DFT results

- BaCaLuAsO6 (space group P42/mmc), +1% biaxial strain in the (001) plane: DFT (PBE) a-axis lattice constant 5.767 Å, lattice constant c 8.002 Å, density ρ 6.529 g/cm3, average nearest-neighbor distance ⟨d$_{NN}$⟩ 2.099 Å, d$_{min}$(As–first shell) 1.854 Å, maximum first-shell As–neighbour separation r$_{max}$ 1.892 Å
- ordered W$_{0.25}$Mo$_{0.75}$Te$_2$ (space group Pmm2), biaxially strained by +0.8% in the (010) plane: rev-vdW-DF2 a-axis lattice constant 3.563 Å, b-axis lattice constant 14.02 Å, lattice constant c 6.173 Å, density ρ 8.040 g/cm3, average nearest-neighbor distance ⟨d$_{NN}$⟩ 2.737 Å, d$_{min}$(Mo–first shell) 2.737 Å
- GaTe, sheet, +2% uniaxial strain in its plane, at right angles to a shortest lattice vector: DFT (PBEsol) a-axis lattice constant 4.091 Å, b-axis lattice constant 23.82 Å, average nearest-neighbor distance ⟨d$_{NN}$⟩ 2.545 Å, thickness excluding van der Waals radii 5.355 Å, d$_{min}$(Ga–first shell) 2.418 Å, maximum first-shell Ga–neighbour separation r$_{max}$ 2.691 Å
- ordered Ge$_{0.2}$Si$_{0.8}$ (space group R3m), uniaxially strained by +1.5% along [11$\bar{2}$0]: DFT (PBEsol) a-axis lattice constant 3.875 Å, lattice constant c 47.25 Å, density ρ 2.971 g/cm3, average nearest-neighbor distance ⟨d$_{NN}$⟩ 2.359 Å, d$_{min}$(Si–first shell) 2.347 Å, maximum first-shell Si–neighbour separation r$_{max}$ 2.402 Å
- TaWMo$_2$Si$_8$ (space group Pmmm), biaxially strained by +0.75% in the (100) plane: DFT (r2SCAN) a-axis lattice constant 3.198 Å, b-axis lattice constant 6.503 Å, lattice constant c 7.963 Å, density ρ 7.836 g/cm3, average nearest-neighbor distance ⟨d$_{NN}$⟩ 2.619 Å, d$_{min}$(Si–first shell) 2.588 Å
- NbW2 (space group Fmmm): DFT (PBE) a-axis lattice constant 3.209 Å, b-axis lattice constant 4.551 Å, lattice constant c 13.70 Å, density ρ 15.29 g/cm3, average nearest-neighbor distance ⟨d$_{NN}$⟩ 2.750 Å, d$_{min}$(Nb–first shell) 2.784 Å
- BaSrZr$_2$O$_6$ (space group Pmm2), uniaxially strained by -3% along [001]: DFT (PBEsol) a-axis lattice constant 4.177 Å, b-axis lattice constant 8.352 Å, lattice constant c 4.048 Å, density ρ 5.919 g/cm3, average nearest-neighbor distance ⟨d$_{NN}$⟩ 2.222 Å, ⟨ε$_⊥$⟩ 0.628 %
- ZrCl4 (space group P2/c), at 4 GPa: r2SCAN+D3(BJ) a-axis lattice constant 5.955 Å, b-axis lattice constant 6.896 Å, lattice constant c 5.988 Å, density ρ 3.335 g/cm3, average nearest-neighbor distance ⟨d$_{NN}$⟩ 2.374 Å, d$_{min}$(Zr–first shell) 2.307 Å [experimental value: ZrCl4 (P2/c): a = 6.361, b = 7.407, c = 6.256 Å (X-ray diffraction, on the paper's own axes); ZrCl4 (monoclinic, P2/c) at ambient pressure: density 2.803 g/cm³ (288 K)]
- HfNb5CN5 (space group P3m1), at 12 GPa: DFT (r2SCAN) a-axis lattice constant 3.107 Å, lattice constant c 15.19 Å, density ρ 9.477 g/cm3, average nearest-neighbor distance ⟨d$_{NN}$⟩ 2.176 Å, d$_{min}$(Hf–first shell) 2.176 Å, maximum first-shell Hf–neighbour separation r$_{max}$ 2.199 Å
- CdHgAsI (space group R3m), -1% biaxial strain in the (0001) plane: DFT-LDA a-axis lattice constant 4.394 Å, lattice constant c 22.39 Å, density ρ 6.850 g/cm3, average nearest-neighbor distance ⟨d$_{NN}$⟩ 2.625 Å, d$_{min}$(Cd–first shell) 2.517 Å, maximum first-shell Cd–neighbour separation r$_{max}$ 2.517 Å
- La$_3$LuO$_6$ (space group Cm): DFT-LDA a-axis lattice constant 13.37 Å, b-axis lattice constant 3.836 Å, lattice constant c 6.555 Å, density ρ 7.752 g/cm3, average nearest-neighbor distance ⟨d$_{NN}$⟩ 2.279 Å, β angle of the conventional unit cell 118.8 deg
- In$_2$SbF (space group P$\bar{6}$m2), pressure: 2 GPa: rev-vdW-DF2 a-axis lattice constant 3.252 Å, lattice constant c 20.23 Å, density ρ 6.640 g/cm3, average nearest-neighbor distance ⟨d$_{NN}$⟩ 2.806 Å, d$_{min}$(In–first shell) 2.406 Å, maximum first-shell In–neighbour separation r$_{max}$ 3.263 Å
- LaCeBr$_6$ (space group P$\bar{6}$), uniaxially strained by -1.5% along [0001]: DFT (PBE) a-axis lattice constant 8.267 Å, lattice constant c 4.344 Å, density ρ 4.898 g/cm3, average nearest-neighbor distance ⟨d$_{NN}$⟩ 3.056 Å, d$_{min}$(La–first shell) 3.065 Å, maximum first-shell La–neighbour separation r$_{max}$ 3.301 Å
- ordered InCl$_{0.5}$I$_{0.5}$ (space group Amm2), biaxially strained by +3.6% in the (001) plane: rVV10 a-axis lattice constant 4.912 Å, b-axis lattice constant 4.858 Å, lattice constant c 12.15 Å, density ρ 4.492 g/cm3, average nearest-neighbor distance ⟨d$_{NN}$⟩ 3.017 Å, d$_{min}$(In–first shell) 2.810 Å
- β-tridymite silica: DFT (PBEsol) a-axis lattice constant 5.246 Å, lattice constant c 8.562 Å, density ρ 1.955 g/cm3, average nearest-neighbor distance ⟨d$_{NN}$⟩ 1.606 Å [experimental value: a = 5.01, c = 8.18 Å (α-tridymite, hexagonal cell), density 2.2 g/cm³ (high tridymite, given as specific gravity)]
- Na3Cl2Br (space group I4/mmm): DFT (PBEsol) a-axis lattice constant 4.043 Å, lattice constant c 17.10 Å, density ρ 2.611 g/cm3, average nearest-neighbor distance ⟨d$_{NN}$⟩ 2.795 Å, d$_{min}$(Br–first shell) 2.859 Å, maximum first-shell Br–neighbour separation r$_{max}$ 2.924 Å
- Li4Fe3NiO8 (space group R-3m): DFT (PBEsol) a-axis lattice constant 5.639 Å, lattice constant c 14.07 Å, density ρ 4.910 g/cm3, average nearest-neighbor distance ⟨d$_{NN}$⟩ 1.962 Å, d$_{min}$(Ni–first shell) 1.987 Å, maximum first-shell Ni–neighbour separation r$_{max}$ 1.987 Å
- ordered Sc$_{0.75}$In$_{0.25}$N (space group Cmmm), uniaxially strained by +2% along [001]: DFT (PBE) a-axis lattice constant 6.407 Å, b-axis lattice constant 9.097 Å, lattice constant c 3.295 Å, density ρ 5.287 g/cm3, average nearest-neighbor distance ⟨d$_{NN}$⟩ 2.255 Å, d$_{min}$(In–first shell) 2.335 Å
- Cu$_6$Zn (space group R$\bar{3}$m), biaxially strained by -1.5% in the (0001) plane: DFT (PBEsol) a-axis lattice constant 2.515 Å, lattice constant c 43.83 Å, density ρ 9.271 g/cm3, average nearest-neighbor distance ⟨d$_{NN}$⟩ 2.515 Å, d$_{min}$(Zn–first shell) 2.515 Å, maximum first-shell Zn–neighbour separation r$_{max}$ 2.596 Å
- InGaAsSb (space group Pmm2), -0.8% biaxial strain in the (100) plane: DFT (PBEsol) a-axis lattice constant 4.310 Å, b-axis lattice constant 4.292 Å, lattice constant c 6.076 Å, density ρ 5.633 g/cm3, average nearest-neighbor distance ⟨d$_{NN}$⟩ 2.574 Å, d$_{min}$(Sb–first shell) 2.622 Å
- Pt3Cd3Sn2 (space group Pm), -3% biaxial strain in the (001) plane: DFT (PBEsol) a-axis lattice constant 5.531 Å, b-axis lattice constant 4.191 Å, density ρ 12.61 g/cm3, average nearest-neighbor distance ⟨d$_{NN}$⟩ 2.691 Å, d$_{min}$(Pt–first shell) 2.622 Å, strain perpendicular to the (001) plane 6.040 %
- CuPt-ordered GaP$_{0.5}$As$_{0.5}$ (space group R3m), 50% unlike-species pairs, R3m ordering: DFT (PBE) a-axis lattice constant 3.992 Å, lattice constant c 38.78 Å, density ρ 4.567 g/cm3, average nearest-neighbor distance ⟨d$_{NN}$⟩ 2.411 Å
- ordered CdSe$_{0.5}$Te$_{0.5}$ (space group R3m): DFT (PBE) a-axis lattice constant 4.533 Å, lattice constant c 22.20 Å, density ρ 5.440 g/cm3, average nearest-neighbor distance ⟨d$_{NN}$⟩ 2.730 Å, shortest Cd–X distance (X any atom) 2.679 Å
- SbB3P4 (space group R3m), at 3 GPa: DFT (PBE) a-axis lattice constant 3.168 Å, lattice constant c 39.76 Å, density ρ 4.009 g/cm3, average nearest-neighbor distance ⟨d$_{NN}$⟩ 2.023 Å, average distance from the Sb site to its first coordination shell 2.612 Å